SrCdB₂O₅ (No. 15); HSE06; electronic permittivity 3.00; refractive index 1.73; birefringence 0.037; reflectance below the gap 0.072; electronic polarisability 10.2 Å³ per formula unit
V₂(SO₄)₃ (vanadium(III) sulfate) (No. 15); HSE06; electronic permittivity 3.13; refractive index 1.77; birefringence 0.061; reflectance below the gap 0.077; electronic polarisability 19.8 Å³ per formula unit
hexagonal Al₄SiC₄; r²SCAN; electronic permittivity 7.13; ionic permittivity 7.34; refractive index 2.67; birefringence 0.177; reflectance below the gap 0.207; electronic polarisability 16.2 Å³ per formula unit
SrVO(PO4) (C2/c); r2SCAN+U and HSE06; electronic permittivity 3.73; ionic permittivity 10.3; refractive index 1.93; birefringence 0.487; reflectance below the gap 0.101; electronic polarisability 11.1 Å³ per formula unit
Na2Mg(CO3)2 (R-3); r²SCAN; electronic permittivity 2.41; ionic permittivity 4.31; refractive index 1.55; birefringence 0.149; reflectance below the gap 0.047; electronic polarisability 8.71 Å³ per formula unit [measured: refractive index 1.605 (at 589 nm, in the basal plane)]
AgMg2WO6 (P1); HSE06; electronic permittivity 5.69; refractive index 2.39; birefringence 0.615; reflectance below the gap 0.168; electronic polarisability 16.6 Å³ per formula unit
Na2Si2S5 (Cmcm); r²SCAN; electronic permittivity 3.75; ionic permittivity 5.36; refractive index 1.94; birefringence 0.010; reflectance below the gap 0.102; electronic polarisability 24.1 Å³ per formula unit
KTbP4O12 (P21); r²SCAN; electronic permittivity 2.59; ionic permittivity 4.06; refractive index 1.61; birefringence 0.019; reflectance below the gap 0.054; electronic polarisability 19.6 Å³ per formula unit